Simulation summary

β-yttrium disilicate | DFT-PBEsol (remark: doubtful) | hole mass (harmonic mean over directions): 2.507 m_e
zirconium trichloride (ZrCl₃) [P6₃/mcm, hexagonal], -2.4% biaxial strain in the (10-10) plane | DFT (LDA) | volume: 23.0 Å³ per atom; vs experimental value: unstrained ZrCl3 (C2/m): volume = 40.84 Å³/atom (diffraction)